Calculated properties

Q: What does HSEsol give for nickel aluminum phosphide (NiAlP) (F-43m)?
A: The computed band gap is 0.00 eV.

Task: estimate the SOGGA11 result for ordered Sc2In0.5Al0.5 (P-6m2).
Answer: computed band gap 0.00 eV

Task: estimate the HSE06 result for NbTlOBr4 (C2) (pressurized to 4 GPa).
Answer: computed band gap 1.39 eV

Q: What does r²SCAN give for ScMgNO (P4/mmm)?
A: The computed band gap is 1.27 eV.

Task: estimate the HSE06 result for intermetallic Zr4CuPd3Al4 (P2/m).
Answer: computed band gap 0.00 eV

Task: estimate the HSE06 result for intermetallic Mg3Sc3Zn2Al (P-62m).
Answer: computed band gap 0.00 eV

Q: What does CAM-B3LYP give for Sn2GeSe6 (R-3)?
A: The computed band gap is 3.27 eV.

Q: What does PBEsol give for rubidium yttrium telluride (RbYTe2) (R3m)?
A: The computed band gap is 1.25 eV.

Q: What does B3LYP give for tetragonal silver indium disulfide ([100]–[001] shear strain: +3%)?
A: The computed band gap is 1.69 eV.
As measured, unstrained AgInS2 (chalcopyrite, I-42d) has a band gap of 1.91 eV (300 K, direct, photoconductivity).

Task: estimate the r²SCAN result for intermetallic Au2Ag2In3Sn5 (Fmm2).
Answer: computed band gap 0.00 eV

Q: What does HSE06 give for VHf2Si2Ge (Cmmm) (in the Ti2VSi2Ge lattice)?
A: The computed band gap is 0.00 eV.

Task: estimate the HSE12s result for intermetallic Sc9NiPd2 (Immm).
Answer: computed band gap 0.00 eV

Q: What does r2SCAN+SOC give for BaLaCd2Zn2 (P-3m1) (on the lattice of BaLaAu2Zn2)?
A: The computed band gap is 0.00 eV.

Task: estimate the PBEsol+D3 result for LuFCl2 (C2/c).
Answer: computed band gap 4.84 eV

Q: What does PBEsol give for KTaO3 (Pm-3m) (+1% uniaxial strain along [110])?
A: The computed band gap is 2.05 eV.
When unstrained KTaO3 (cubic perovskite, Pm-3m) is measured, the band gap is 3.65 eV (77 K, second of two analyses of same data, Faraday effect).

Task: estimate the HSE06 result for strontium indium silicide (Sr2InSi) (C2).
Answer: computed band gap 0.00 eV

Task: estimate the evGW0@r2SCAN result for wurtzite-derived beryllium silicon nitride (-0.8% biaxial strain parallel to (001)).
Answer: computed band gap 6.96 eV

Q: What does r2SCANh give for ordered Sc0.75Al0.25N (R-3m)?
A: The computed band gap is 1.21 eV.

Q: What does PBEsol give for lanthanum iron fluoride (LaFeF6) (Fm-3m) (-0.8% biaxial strain parallel to (110))?
A: The computed band gap is 1.42 eV.

Q: What does r²SCAN give for calcium iron silicide (CaFe2Si2) (I4/mmm)?
A: The computed band gap is 0.00 eV.

Q: What does HSE06 give for scandium copper silver selenide (Sc2CuAgSe4) (Cm)?
A: The computed band gap is 1.90 eV.

Task: estimate the rVV10 result for I4Br3F (Imm2).
Answer: computed band gap 0.73 eV

Q: What does HSE06 give for barium titanium manganese selenide (Ba2TiMnSe6) (P-3m1) (+0.75% biaxial strain parallel to (0001)) (remark: not the ground state)?
A: The computed band gap is 0.00 eV.

Task: estimate the HSE06 result for barium lead tin sulfide (Ba3Pb2SnS6) (C2).
Answer: computed band gap 2.56 eV

Q: What does TASK give for Al2GaP2Sb (I-4m2) (pressurized to 1 GPa)?
A: The computed band gap is 1.73 eV.

Q: What does HSE06 give for indium scandium molybdenum oxide (InScMo2O8) (P-3m1)?
A: The computed band gap is 3.76 eV.

Task: estimate the DD-PBE0 result for digallium pentatelluride (I4/m) (+2.4% biaxial strain parallel to (001)).
Answer: computed band gap 1.48 eV
Experimentally, Ga2Te5 (I4/m) has a smallest direct gap of 1.36 eV (film, optical absorption corrected for scattering).

Task: estimate the HSE06 result for titanium gallium silicide (TiGaSi) (Cmcm) (-1.2% biaxial strain parallel to (001)).
Answer: computed band gap 0.00 eV

Q: What does HSE06 give for tantalum zirconium titanium nitride (TaZr2TiN2) (Amm2)?
A: The computed band gap is 0.00 eV.

Task: estimate the LC-ωPBE+SOC result for lanthanum yttrium scandium oxide (La2YScO8) (Cm).
Answer: computed band gap 10.83 eV

Task: estimate the OFR2 result for TiZrSe2Te2 (P3m1) (uniaxial strain ε = +1% along [11-20]).
Answer: computed band gap 0.00 eV

Q: What does M05-2X give for brookite (titanium(IV) oxide) (uniaxial strain ε = +0.8% along [001])?
A: The computed band gap is 7.36 eV.
In experiments on unstrained TiO2 (brookite, Pbca), the band gap is 3.2 eV.